Formula, Symmetry, System, Method, Remark, Result, experimental value
LaZnSbO, P4/nmm, "neutral missing antimony atom (v_Sb), 32-atom supercell, referenced to the pure elements", PBE+D3(BJ), doubtful: it includes the strain energy of another functional's geometry, formation energy 1.8 eV, -
HfTi₂GeO₈, Cmm2, "neutral missing titanium atom (v_Ti) (site 2 of 2), 24-atom simulation cell", PBEsol+U, "doubtful: the moment doesn't fit the electron count, so bands are partly filled on this k-mesh", net spin moment of the cell 3.581 μB; largest spin moment on one atom 0.752 μB, -
Li₃AlGa₂O₆, C2/m, -, DFT (PBEsol), -, volume 9 Å³/atom, -
Ga₅AlN₆, Cm, "neutral missing gallium atom (v_Ga) (site 1 of 5), 24-atom simulation cell", DFT (PBE), -, largest spin moment on one atom 0.484 μB, -
HfZr₂CN₂, P3m1, -, DFT (PBE), doubtful: it includes the strain energy of another functional's geometry, formation energy -1.5 eV/atom, -
TaNiAl₂, I-4m2, -, DFT (PBE), -, density of states within about 0.2 eV of the Fermi level 0.783 states/eV per atom; mean Fermi velocity 3.232 10⁵ m/s, -
HfTi3Si8, C2, "Ga substituting for Si (next to 2 Si and 4 Ti), 1 in 24", MS2, doubtful: it includes the strain energy of another functional's geometry, substitution energy -0.3 eV, -
δ-GaSe, P63mc, -, DFT-LDA, -, volume 24 Å³/atom, volume 24.41 Å³/atom (diffraction)
Hf₂ZrS₆, -, 2D slab, HSE03, -, computed band gap 1.7 eV, -
HfNbSiGeO₈, I-4m2, "nitrogen substituting for oxygen (N_O) (next to 1 Si), doped with 12.5% nitrogen", vdW-DF-C09, -, density of states within about 0.4 eV of the Fermi level 0.000 states/eV per atom, -
(100)-oriented PtPd surface, C2/m, 13.7 Å thick, DFT (PBE), -, surface energy 1.5 J/m2, -
ordered Hg₀.₅Zn₀.₅Se₀.₅Te₀.₅, R3m, -, DFT (PBE), -, lattice constant a 4.369 Å; lattice constant c 21.70 Å; density 6.561 g/cm³; mean distance to the nearest neighbour 2.641 Å; shortest distance between two atoms 2.611 Å, -
IrNiGeSi, Pmc21, "(010) surface, 17.8 Å film", DFT (PBEsol), -, work function 4.9 eV, -
(100)-oriented Cr₂AlAs surface, P2₁, 4.7 Å thick, DFT (PBE), -, work function 4.2 eV, -
(11-20)-oriented ordered Si₀.₅Sn₀.₅ surface, P3m1, "H-passivated thin film, t = 4.2 Å", r2SCAN meta-GGA, doubtful: it includes the strain energy of another functional's geometry, surface energy relative to the bulk and H2 molecules 0.289 J/m², -
(10-10)-oriented ZrN surface, P6₃/mmc, 11.0 Å thick, rVV10, -, work function 3.8 eV, ZrN (Fm-3m): work function 3.9 eV
In4PSb3, Pmm2, -, PET-OMat-S (machine-learned potential), -, shear modulus (Hill average) 21.00 GPa; Young's modulus (Hill average) 53.67 GPa; Poisson's ratio (Hill average) 0.278; Vickers hardness (empirical estimate) 3.171 GPa; longitudinal speed of sound in a polycrystal 3.602 km/s; transverse speed of sound in a polycrystal 1.998 km/s, -
Ge₂Si₅C, Pmm2, "neutral missing silicon atom (v_Si) (site 3 of 3), 32-atom supercell, referenced to the pure elements", r2SCAN meta-GGA, doubtful: it includes the strain energy of another functional's geometry, formation energy 2.8 eV, -
WMoSe4, Pmma, "sheet, 3 layers", HSE06@PBE, -, ionization potential 5.1 eV, -
monoclinic Ga₂O₃, -, "fluorine substituting for oxygen (F_O) (site 3 of 3), 1 out of 18", r2SCAN meta-GGA, -, substitution energy 1.1 eV, -
ordered Ga₀.₅Al₂.₅N₂As, P3m1, "silicon substituting for nitrogen (Si_N) (site 1 of 4), 1 out of 16", DFT (PBE), -, lattice constant a 3.440 Å; lattice constant c 17.40 Å; mean distance from the doped site to its 4 nearest neighbours 2.284 Å; change in volume per atom 3.469 %, -
Cd6SeSTe4, Cm, -, DFT (PBE), doubtful: the gap is so narrow that the bands may be inverted, hole mass (harmonic mean over directions) 0.123 m_e, -
(10-10)-oriented 2H-AlP surface, -, 10.0 Å thick, r2SCAN meta-GGA, doubtful: it includes the strain energy of another functional's geometry, surface energy 0.9 J/m2, -
(010)-oriented ordered In₀.₂₅Al₀.₂₅Ga₀.₅P surface, Cm, 9.9 Å thick, DFT (PBEsol), -, ionization potential 5.5 eV, -